PBEsol gives YInAlN3 [No. 99] (at a pressure of 12 GPa) a V/N of 11 A^3/atom.
PBEsol predicts that magnesium germanium nitride [No. 156] (+1.6% (0001) biaxial strain) has a V/N of 12 A^3/atom.
PET-OMat-S (machine-learned potential) gives Ga3Al2P3Sb2 [No. 160] a V/N of 24 A^3/atom.
r²SCAN predicts that PbHfSb2S2 [P4mm] has a V/N of 25 A^3/atom.
SevenNet-0 (machine-learned potential) gives YMnAs2 [No. 129] a V/N of 19 A^3/atom.
MACE-MPA-0 (machine-learned potential) predicts that HfZrO4 [Pban] has a V/N of 12 A^3/atom.
GFN1-xTB (tight binding) gives bronze-phase titanium dioxide ([010] axis strained uniaxially by +0.75%) a V/N of 11 A^3/atom. As measured, unstrained TiO2 (P42/mnm) has a volume of 10.41 Å³/atom (diffraction).
PBE predicts that Sb2FeGaO6 [No. 146] (-1.5% (0001) biaxial strain) has a V/N of 13 A^3/atom.
rVV10 gives TaWS2Se2 [No. 156] a V/N of 21 A^3/atom.
PBEsol gives Sn3SiGe4 [No. 8] (-1% (001) biaxial strain) a V/N of 26 A^3/atom.
PBE predicts that Os [P63/mmc] (at 2.5 GPa) has a V/N of 14 A^3/atom. When Os (P63/mmc) at ambient pressure is measured, the volume is 13.98 Å³/atom (diffraction).
rigid-ion Morse (force field) predicts that barium orthosilicate [No. 62] (at a pressure of 6 GPa) has a V/N of 15 A^3/atom. In experiments on Ba2SiO4 (Pnma) at ambient pressure, the volume is 15.84 Å³/atom (diffraction).